First-principles data

Task: estimate the DFT-PBEsol result for AuNaSe [Cmcm] (remark: doubtful: it relaxed to a cell whose proportions differ from the given one's by over 8%).
Answer: formation energy -0.6 eV/atom

Q: What does PET-OMAD-S (machine-learned potential) give for In7CdBa2 [P-4m2]?
A: The volume is 29 Å³/atom.

Task: estimate the DFT-HSE06 result for Ca3OTe2 [P-3m1].
Answer: calculated band gap 1.8 eV

Task: estimate the DFT-PBEsol result for MnPdPtO6 [P-31c] (spins ferromagnetic).
Answer: largest spin moment on one atom 2.722 μB

Q: What does DFT (LDA) give for Pb2Hg3SnS6 [P3m1]?
A: The volume is 22 Å³/atom.

Task: estimate the DFT-HSE06 result for CuPdRh6 [C2/m] (C2/m-type order, 83% pairs of dissimilar atoms).
Answer: density of states within about 0.4 eV of the Fermi level 0.873 states/eV per atom

Task: estimate the PET-OMat-S (machine-learned potential) result for Bi4Ga4CdSe [R3m] (at 2 GPa).
Answer: volume 32 Å³/atom

Task: estimate the AM05 result for PtSrBr6 [R-3].
Answer: bulk modulus 29 GPa

Task: estimate the MACE-MPA-0 (machine-learned potential) result for BiLuC3N6 [R3].
Answer: elastic constant C44 24.03 GPa, Poisson's ratio (Hill average) 0.385, longitudinal speed of sound in a polycrystal 4.731 km/s, transverse speed of sound in a polycrystal 2.049 km/s and elastic Debye temperature 272.8 K

Task: estimate the rev-vdW-DF2 result for In2CdS4 [R-3m] (lattice fixed to that of CdBi2S4) (remark: doubtful).
Answer: hole mass (harmonic mean over directions) 1.063 m_e
In experiments on unstrained In2CdS4 (Fd-3m), the hole mass is 0.3 m_e.

Task: estimate the r2SCANh result for InAl5B2N8 [P3m1].
Answer: calculated band gap 2.1 eV

Task: estimate the M08-SO result for GaCs6BAs4 [C2].
Answer: calculated band gap 2.8 eV

Q: What does DFT-r2SCAN give for anticotunnite Li2O?
A: The volume is 8 Å³/atom.
In experiments on Li2O (Fm-3m), the volume is 8.18 Å³/atom (diffraction).

Task: estimate the EAM (force field) result for Cu3Ag5 [P2/m].
Answer: lowest optical phonon at the zone centre (negative if imaginary) 55.45 cm⁻¹

Q: What does N12 give for Nb2NiO6 [P-421m]?
A: The largest spin moment on one atom is 1.501 μB.

Q: What does r2SCAN+rVV10 give for ZrRu5VN7 [R3m] (lattice fixed to that of VTi5ZrN7)?
A: The density of states within about 0.4 eV of the Fermi level is 0.527 states/eV per atom, the spin polarisation near the Fermi level is -0.90 % and the largest spin moment on one atom is 1.052 μB.

Q: What does DFT-HSE06 give for LuNa3Cl6 [R3]?
A: The calculated smallest direct gap is 6.802 eV and the hole mass (harmonic mean over directions) is 1.635 m_e.

Q: What does DFT-r2SCAN give for Ga2Fe6N [Fm-3m]?
A: The density of states within about 0.2 eV of the Fermi level is 0.829 states/eV per atom, the spin polarisation near the Fermi level is -59.94 % and the largest spin moment on one atom is 2.540 μB.

Q: What does PBE0 give for In3AlSbP2As [Ima2] (+2% biaxial strain in the (001) plane, other dimensions held)?
A: The calculated smallest direct gap is 1.268 eV.

Q: What does HSE06+D3(BJ) give for LaHBrI [P-3m1]?
A: The mean electron effective mass is 0.62 m_e.

Task: estimate the DFT-PBEsol result for MnScBr5 [C2/c].
Answer: hole mass (harmonic mean over directions) 1.044 m_e

Q: What does DFT-r2SCAN give for monoclinic NbFeO4 [P2/c]?
A: The shortest distance from Nb to its first shell of neighbours is 1.884 Å and the longest distance from Nb to its first shell of neighbours is 2.168 Å.

Q: What does PET-OMat-S (machine-learned potential) give for ZrRhPdAg [Pmmm]?
A: The shear modulus (Hill average) is 73.45 GPa, the Young's modulus (Hill average) is 191.3 GPa, the Poisson's ratio (Hill average) is 0.302, the longitudinal speed of sound in a polycrystal is 5.036 km/s, the transverse speed of sound in a polycrystal is 2.682 km/s and the elastic Debye temperature is 349.7 K.

Q: What does DFT-r2SCAN give for TaPbNO2 [P4mm] (lattice fixed to that of CaTaNO2) (remark: doubtful)?
A: The mean electron effective mass is 0.59 m_e.

Task: estimate the DD-r2SCANH result for KBiSTe [R3m] (R3m order with 33% unlike pairs) (remark: doubtful: a label or description may not fit the structure that was computed).
Answer: calculated band gap 2.2 eV

Q: What does MS-PBEl give for Ba3Pd2Zn2 [Immm]?
A: The density of states within about 0.2 eV of the Fermi level is 0.589 states/eV per atom.

Q: What does MACE-MPA-0 (machine-learned potential) give for Mo3CAs [Cmcm] (ε_biax = +1.5% in the (001) plane)?
A: The energy relative to the unstrained cell is 4.948 meV/atom and the mean in-plane stress, positive in tension is 3.859 GPa.

Task: estimate the MS2 result for D019 Fe3Ge (ε_biax = -1.2% in the (0001) plane).
Answer: calculated band gap 0.0 eV

Q: What does DFT-PBEsol give for TiAl2 [I41/amd] (+3% biaxial strain in the (001) plane, other dimensions held)?
A: The density of states within about 0.4 eV of the Fermi level is 0.486 states/eV per atom, the energy relative to the unstrained cell is 22.18 meV/atom and the mean in-plane stress, positive in tension is 7.255 GPa.

Task: estimate the OFR2 result for YNi2Zn [Pmma] (remark: doubtful: it includes the strain energy of another functional's geometry).
Answer: formation energy -0.4 eV/atom

Q: What does DFT-PBEsol give for Au7Si2 [P-3m1]?
A: The density of states within about 0.2 eV of the Fermi level is 0.324 states/eV per atom.

Task: estimate the TPSS result for Pd2Yb [Fd-3m] (remark: doubtful: it includes the strain energy of another functional's geometry).
Answer: formation energy -0.8 eV/atom